DFT results

MnCd2SeTe2 (Imm2, no. 44) was studied in DFT (r2SCAN), where its largest spin moment on one atom equals 4.298 μB.
Within WC, Gd2O3 (P-3m1, no. 164) (on the lattice of La2O3) is found to have a largest spin moment on one atom of 6.906 μB.
Within PW91+U, Cr2MnS4 (C2/m, no. 12) (-1.2% uniaxial strain along [010]) is found to have a largest spin moment on one atom of 4.318 μB. When unstrained Cr2MnS4 (Fd-3m) is measured, the ordered moment is 4.7 μB (for Mn, at 4.2 K, by neutron diffraction).
Within HSEsol, Sn2MoSe6 (C2/m, no. 12) (remark: not the ground state) is found to have a largest spin moment on one atom of 1.363 μB.